Computed values

LiSrAgTe2 (P2/m, #10) by DD-r2SCANH with spin-orbit coupling -> DD-r2SCANH minimum direct gap minus fundamental gap 0.00 eV
Sc2Zr2O7 (Cmm2, #35) by r2SCAN meta-GGA -> density ρ 4.76 g/cm³, energy above the convex hull of competing phases 220 meV per atom, E_coh per atom 7.15 eV/atom
BaRh2Ga (Pmmn, #59) by r2SCAN+rVV10 -> volume per atom 23.4 Å3/atom
MnInF3 (Pm-3m, #221) by r2SCAN+U -> formation energy per atom -2.47 eV/atom
Rb3Zn2Ga2F13 (I4/mmm, #139), spin polarization neglected by r2SCAN meta-GGA -> formation energy per atom -2.79 eV/atom
Pd6Sn2B (Fm-3m, #225) by r2SCAN meta-GGA -> volume per atom 15.4 Å3/atom
CaMgFeH6 (P-3m1) by DFT (PBE) -> magnetic moment per atom 0.00 μB per atom
UBO4 (I4_1/amd, #141) by the learned potential PET-OMATPES, at its own relaxed structure and not DFT's -> MLIP-optimized volume 10.70 Å3/atom, ΔEf (MLIP-only relaxation) -3.067 eV/atom, ML-potential energy above competing phases at the potential's own optimised structure 55 meV per atom
AuNbI6 (P-31c, #163) by HSE06 hybrid DFT -> theoretical VBM–CBM gap 0.39 eV
CeGa6 (P4/nbm) by DFT (PBE) -> formation energy per atom -0.32 eV/atom
cubic gallium nitride by DFT (PBE) -> volume per atom 11.8 Å3/atom; vs experiment: GaN (P63mc): volume = 11.52 Å³/atom (diffraction)
K3BiF6 (R3, #146) by HSE06 with spin-orbit coupling -> difference between the direct and fundamental band gaps (HSE06+SOC) 0.00 eV, SOC-induced band gap narrowing (HSE06) 0.67 eV